rock salt strontium oxide / r²SCANh / volume 17.1 Å^3/atom [observed: volume = 17.01 Å³/atom (diffraction)]
RbPSe₆ (space group Pca2₁), after r2SCAN+rVV10 structural relaxation / G₀W₀@r²SCAN, plus r²SCAN's shift by spin-orbit coupling / calculated bandgap 2.92 eV
Ag₈GeS₆ (space group Pna2₁) / PBE0 / heat of formation -0.25 eV atom⁻¹ [observed: formation enthalpy = -310 kJ/mol (298 K, EMF)]
LiZnPO₄ (lithium zinc phosphate) (space group Cc) / B3LYP / volume 12.4 Å^3/atom [observed: volume = 12.02 Å³/atom (diffraction)]
NaBrO3 (space group P213) / optB88-vdW / heat of formation -0.69 eV atom⁻¹ [observed: formation enthalpy = -334.1 kJ/mol (298.15 K, National Bureau of Standards evaluation of thermochemical measurements)]
hexagonal yttrium indium oxide (space group P6₃cm) / PBE+D3 / volume 14.1 Å^3/atom [observed: volume = 13.86 Å³/atom (diffraction)]
RbClO3 (space group R3m) / rVV10 / cell length a 6.041 Å / cell length c 8.093 Å [observed: a = 6.092, c = 8.129 Å (KBrO3 type)]
vacancy-ordered double perovskite cesium tellurium bromide / DFT (r2SCAN) / volume 37.8 Å^3/atom [observed: volume = 35.71 Å³/atom (diffraction)]
NbAu2 (space group P6/mmm) / optB86b-vdW / volume 17.2 Å^3/atom [observed: volume = 16.69 Å³/atom (diffraction)]
AlV4S8 (space group F-43m) / vdW-DF3-opt2 / net magnetic moment μ 0.06 μB/atom
rhombohedral silver tantalate (space group R3c) / HSE06, corrected for spin-orbit coupling / heat of formation -2.08 eV atom⁻¹
orthorhombic Sb2Se3 (space group Pnma), on the r2SCAN+rVV10 structure / HISS / calculated bandgap 1.61 eV [observed: band gap = 1.15 eV]
alpha-Bi₂O₂(SeO₃) / BLYP / volume 18.1 Å^3/atom [observed: volume = 15.91 Å³/atom (293 K, diffraction)]
Li (lithium) (space group Im3̄m) / MS2 (remark: from a calculation that gave no moduli) / elastic tensor component C11 12.3 GPa / elastic tensor component C12 14.0 GPa / elastic tensor component C13 14.0 GPa / elastic tensor component C33 12.3 GPa / elastic tensor component C44 9.9 GPa / elastic tensor component C66 9.9 GPa [observed: C11 = 13.5 GPa (cubic, single crystal, 298 K, adiabatic), C12 = 11.2 GPa (298 K, EBSD-coupled nanoindentation), C44 = 10.8 GPa (bcc, single crystal, 78 K, adiabatic)]
rock-salt BaO (space group Fm-3m) / r²SCAN+D4 / cell length a 5.531 Å [observed: a = 5.534 Å (cubic)]
rock salt ytterbium monosulfide (space group Fm3̄m) / r²SCAN0 / heat of formation -2.53 eV atom⁻¹ [observed: formation enthalpy = -97.9 kcal/mol (298 K)]
tolbachite (copper(II) chloride) (space group C2/m) / HSEsol / cell length a 6.883 Å / unit cell dimension b 3.273 Å / cell length c 6.966 Å / β 117.90 deg [observed: a = 6.897, b = 3.296, c = 6.816 Å (monoclinic layered, 293 K, x-ray powder diffraction, on the paper's own axes)]
RbSc(SeO3)2 (space group P63mc), on the r2SCAN structure / r²SCAN with spin-orbit coupling / calculated bandgap 4.72 eV [observed: optical gap = 4.9 eV (298 K, UV-vis diffuse reflectance)]
Mg₁₀Si₃O₁₄(OH)₄ (space group Pnn2) / hybrid DFT (HSE06) / bulk modulus B0 151 GPa [observed: Mg10Si3O14(OH)4 (superhydrous phase B, Pnnm): bulk modulus = 132 GPa (300 K)]
RbTiO(AsO4) (space group Pna21) / r²SCAN+rVV10 / cohesive energy (Ec) 5.27 eV atom⁻¹
Ba2GdInTe5 (space group Cmc21) / LAK / volume 39.5 Å^3/atom [observed: volume = 35.32 Å³/atom (153 K, diffraction)]
magnesiochromite (magnesium chromite) / r²SCAN0 (remark: in its own antiferromagnetic order) / net magnetic moment μ 0.00 μB/atom
Mn3O4 (space group I41/amd) / LAK (remark: without LO-TO splitting) / top zone-centre optical mode 634 cm^-1 [observed: highest zone-centre phonon = 660 cm⁻¹ (tetragonal spinel, single crystal, 300 K, Raman scattering)]
Eu₃Sb₄S₉ (space group Pnma) / DFT-PBE / net magnetic moment μ 1.29 μB/atom